Compound	Space group	Functional	Average volume per atom [Å³/atom]	experiment
Ba2BiSbO6	R-3	r2SCAN	15.7	volume 15.66 Å³/atom (diffraction)
ZrSCl	Pmmn, #59	r²SCAN+rVV10	22.4	-
Lu₂(CN₂)₃ (lutetium carbodiimide)	C2/m, #12	rev-vdW-DF2	15.3	Lu2(CN2)3 (R32): volume 15.16 Å³/atom (293 K, diffraction)
InSnSeCl	Pmn2₁, #31	vdW-DF3-opt2	27.7	-